Simulation summary

Within r2SCAN, KRuO3 (No. 148) is found to have a length of lattice vector a of 5.373 Å, a c-axis lattice parameter of 17.25 Å, a density ρ of 4.347 g/cm3 and an average nearest-neighbor distance of 2.087 Å. MoSi2-type Ti2Pd (I4/mmm) (+1% uniaxial strain along [001]) was studied in r2SCAN, where its length of lattice vector a equals 3.092 Å, its c-axis lattice parameter equals 10.05 Å, its density ρ equals 6.992 g/cm3, its average nearest-neighbor distance equals 2.738 Å, its minimum distance from Pd to its nearest neighbors equals 2.738 Å and its d_max from Pd to its first coordination shell equals 2.738 Å. In experiments on unstrained Ti2Pd (C11b, I4/mmm), a = 3.09, c = 10.04 Å. Within r2SCAN, BaBiAsO6 (No. 149) is found to have a length of lattice vector a of 5.286 Å, a c-axis lattice parameter of 5.776 Å, a density ρ of 6.144 g/cm3 and an average nearest-neighbor distance of 1.979 Å. Within r2SCAN, Sc3TaCo4 (No. 123) (-1% equibiaxial strain in (001)) is found to have a length of lattice vector a of 3.043 Å, a c-axis lattice parameter of 12.73 Å, a density ρ of 7.769 g/cm3, an average nearest-neighbor distance of 2.623 Å, a minimum distance from Ta to its nearest neighbors of 2.558 Å and a d_max from Ta to its first coordination shell of 2.558 Å. MgAu2F12 (No. 115) was studied in r2SCAN+D3(BJ), where its length of lattice vector a equals 5.928 Å, its c-axis lattice parameter equals 6.413 Å, its density ρ equals 4.762 g/cm3, its average nearest-neighbor distance equals 1.946 Å, its minimum distance from F to its nearest neighbors equals 1.904 Å and its d_max from F to its first coordination shell equals 1.933 Å. Y2Al3Si2 (No. 12) (-3.6% equibiaxial strain in (100)) was studied in r2SCAN, where its length of lattice vector a equals 10.33 Å, its length of lattice vector b equals 3.895 Å, its c-axis lattice parameter equals 6.375 Å, its density ρ equals 4.144 g/cm3, its average nearest-neighbor distance equals 2.591 Å and its minimum distance from Si to its nearest neighbors equals 2.363 Å. Experiment gives Y2Al3Si2 (C2/m) a = 10.22, b = 4.035, c = 6.617 Å (X-ray diffraction, on the paper's own axes). FeCo8 (I4/mmm) was studied in r2SCAN, where its length of lattice vector a equals 7.466 Å, its c-axis lattice parameter equals 3.524 Å, its density ρ equals 8.915 g/cm3 and its average nearest-neighbor distance equals 2.453 Å. Within r2SCAN, WPd2NiGe2 (No. 115) is found to have a length of lattice vector a of 3.637 Å, a c-axis lattice parameter of 6.757 Å, a density ρ of 11.16 g/cm3, an average nearest-neighbor distance of 2.487 Å, a minimum distance from Ni to its nearest neighbors of 2.544 Å and a d_max from Ni to its first coordination shell of 2.572 Å. Within r2SCAN, Cu8AgAu (No. 10) is found to have a length of lattice vector a of 4.620 Å, a length of lattice vector b of 2.663 Å, a c-axis lattice parameter of 10.60 Å, a density ρ of 10.47 g/cm3, an average nearest-neighbor distance of 2.530 Å and an interaxial angle β in the conventional cell of 98.54 °. CaAlBr6 (No. 225) was studied in r2SCAN, where its length of lattice vector a equals 10.67 Å, its density ρ equals 2.985 g/cm3 and its average nearest-neighbor distance equals 2.523 Å. Au5Sn (No. 12) was studied in r2SCAN, where its length of lattice vector a equals 5.139 Å, its length of lattice vector b equals 8.809 Å, its c-axis lattice parameter equals 5.140 Å, its density ρ equals 16.55 g/cm3, its average nearest-neighbor distance equals 2.925 Å and its interaxial angle β in the conventional cell equals 107.9 °. In experiments on Au5Sn (ζ', R32), the density is 16.3 g/cm³. Within HSE06, CsRbAgBi (No. 11) is found to have a length of lattice vector a of 6.939 Å, a length of lattice vector b of 6.822 Å, a c-axis lattice parameter of 7.546 Å, a density ρ of 5.186 g/cm3, an average nearest-neighbor distance of 3.336 Å and an interaxial angle β in the conventional cell of 106.4 °.